compound & space group & system & theory & remark & result & lab value \\
\hline
Sb2S3 & R-3m & sheet, 1 layer & DFT (LDA) & - & calculated band gap 0.65 eV & bulk Sb2S3 (antimonite, Pnma): band gap 1.7 eV \\
AlB$_3$N$_4$ & #156 & (11$\bar{2}$0) slab, d$_{slab}$ = 4.1 Å & DFT-HSE06 & - & calculated band gap 2.95 eV & - \\
Ta2O5 & Cmmm & N substituting for O (site 1 of 3), 1 in 20 & HSE06@PBE & doubtful & calculated widest gap near the Fermi level 2.141 eV & undoped Ta2O5 (phase not stated): band gap 4.2 eV (300 K) \\
ordered Cd$_{0.5}$Hg$_{0.5}$S$_{0.5}$Se$_{0.5}$ & #156 & (11$\bar{2}$0) slab, d$_{slab}$ = 6.5 Å & DFT-PBE & - & surface energy 0.19 J/m² & - \\
SrPbCuO3 & Imm2 & (100) surface, 3.5 Å film & DFT-PBEsol & - & density of states within about 0.2 eV of the Fermi level 0.204 states/eV per atom & - \\
hexagonal PdTe & - & - & DFT-PBE & - & lattice constant a 4.214 Å; lattice constant c 5.732 Å; density 8.819 g/cm³; mean distance to the nearest neighbour 2.823 Å; shortest distance between two atoms 2.823 Å & a = 4.152, c = 5.67 Å (NiAs type), density 9.18 g/cm³ (kotulskite, nickeline type) \\
alpha-Al$_2$O$_3$ & - & (0001) slab, d$_{slab}$ = 8.7 Å & PBEsol+D3(BJ) & - & electron affinity 1.87 eV & Al2O3 (phase not stated): electron affinity 1.92 eV \\
MoCoSi & F-43m & Ru substituting for Co, 25% Ru & revPBE & - & net spin moment of the cell 0.000 μB; largest spin moment on one atom 0.000 μB & - \\
rock-salt OSr & #225 & (110) slab, d$_{slab}$ = 5.4 Å & DFT-HSE06 & - & calculated band gap 2.06 eV & bulk OSr (Fm-3m): band gap 5.77 eV \\
Ca$_2$O$_4$Pb & #55 & - & r²SCAN+rVV10 & - & volume 13.7 Å³ per atom & volume 13.73 Å³/atom (diffraction) \\
AsGaInN & #160 & (11$\bar{2}$0) slab, d$_{slab}$ = 5.4 Å & DFT-PBEsol & - & surface energy 0.27 J/m² & - \\
NiAs-type AuSn & - & (10$\bar{1}$0) slab, d$_{slab}$ = 3.8 Å & SevenNet-l3i5 (machine-learned potential) & - & surface energy 0.27 J/m² & - \\